compound; space group; system; functional; remark; result; experiment
Ag2AlCo; P4/mmm, no. 123; at 6 GPa; PBEsol; doubtful; DOS within ~0.2 eV of EF 0.561 states/eV per atom; -
O5Se2Zn; Pbcn, no. 60; -; MACE-MPA-0 (machine-learned potential); -; ΔHf -1.10 eV per atom; formation enthalpy = -888.3 kJ/mol (298 K, approximate, derived from dissolution enthalpy, acid solution calorimetry)
SnGeTe2; R-3m; +1% uniaxial strain along [11-20]; HSE06@PBE; -; theoretical band gap Eg 0.35 eV; -
C2MnRu4Ta3; P4/mbm, no. 127; -; PBE; -; V/N 12.9 A^3/atom; -
Gd2O3; Ia-3, no. 206; -; r2SCAN; -; magnetic moment 2.80 μ_B/atom; -
Li4SrTe2Br2; P4/mmm; -; PBE; -; "C13 12.20 GPa; C33 39.35 GPa; C44 2.37 GPa"; -
Al2CoNiRu; I4mm, no. 107; -; MACE-MPA-0 (machine-learned potential); without LO-TO splitting; highest Γ-point phonon frequency 343 1/cm; -
Zr2TiVC4; Pmmm; +2% uniaxial strain along [100]; PBE; -; "DOS within ~0.2 eV of EF 0.324 states/eV per atom; E(ε) − E(0) 5.503 meV atom⁻¹; σ (uniaxial, tension positive) 7.709 GPa"; -
Ti2Pt2GeSi; P-4m2; -; r2SCAN; -; "C13 140.9 GPa; C33 238.0 GPa; C44 94.27 GPa; νH 0.317; polycrystalline longitudinal elastic wave velocity vl 5.343 km s⁻¹; transverse elastic wave velocity in the polycrystal 2.767 km s⁻¹"; -
PbSe; -; two-dimensional crystal, biaxial in-plane strain ε = -1%; LDA; -; effective mass of electrons 0.09 m₀; -
Ag2F6Si; Fm-3m, no. 225; -; HSE06@PBE; -; theoretical minimum direct band gap 4.794 eV; -
Ag4Cu3In3; Amm2, no. 38; -; r2SCAN+D4; -; DOS within ~0.2 eV of EF 0.257 states/eV per atom; -
CaCu2S4Zr; Pc, no. 7; (100)-plane biaxial strain: +1.2%; PBEsol; -; "a 6.205 Å; b-axis lattice constant 6.856 Å; lattice parameter c 6.586 Å; ρ_calc 4.613 g/cc; mean nearest-neighbour (NN) spacing 2.353 Å; shortest bond length from Zr to its first coordination sphere 2.553 Å"; -
ZrSSe; -; sheet; RPBE; -; theoretical minimum direct band gap 1.320 eV; -
GeSi; Pmma, no. 51; -; PET-MAD-S 1.6 (machine-learned potential); -; V/N 21.4 A^3/atom; -
CdMg2Se4Zn; P3m1, no. 156; -; PBEsol; -; "a 4.171 Å; lattice parameter c 13.65 Å; ρ_calc 4.378 g/cc; mean nearest-neighbour (NN) spacing 2.530 Å"; -
AuF2; Pbca, no. 61; -; r2SCAN+rVV10; doubtful; "DOS within ~0.4 eV of EF 0.372 states/eV per atom; highest Γ-point phonon frequency of the simulation cell 500.1 1/cm"; -
HfReS2Se2; P3m1, no. 156; (0001)-plane biaxial strain: +1.5%; rev-vdW-DF2; -; "DOS within ~0.2 eV of EF 0.502 states/eV per atom; E(ε) − E(0) 5.979 meV atom⁻¹; mean in-plane normal stress in the tension-positive convention 3.164 GPa"; -
HfTa2NbC4; I4/mmm; -; PET-MAD-S 1.6 (machine-learned potential); -; bulk elastic modulus 257 GPa; -
AgLiP2S6; C2, no. 5; (010)-plane biaxial strain: -0.5%; GLLB-SC; doubtful; hole effective mass mh* harmonically averaged over directions 1.037 m₀; -
HfGeO4; I-4m2; -; WC; -; lowest optical phonon frequency at Γ (imaginary shown as negative) 138.4 1/cm; -
Co3Ni2Si10; C2/m, no. 12; -; LDA; -; "a 12.42 Å; b-axis lattice constant 3.742 Å; lattice parameter c 9.157 Å; ρ_calc 5.162 g/cc; mean nearest-neighbour (NN) spacing 2.275 Å; conventional-cell β 119.6 °"; -
h-NSc; P63/mmc, no. 194; -; PBEsol; -; V/N 13.1 A^3/atom; NSc (Fm-3m): volume = 10.94 Å³/atom (diffraction)
GeS4Sn; -; two-dimensional crystal, +2% in-plane uniaxial strain perpendicular to the shortest lattice vector; WC; -; ionization energy 6.86 eV; -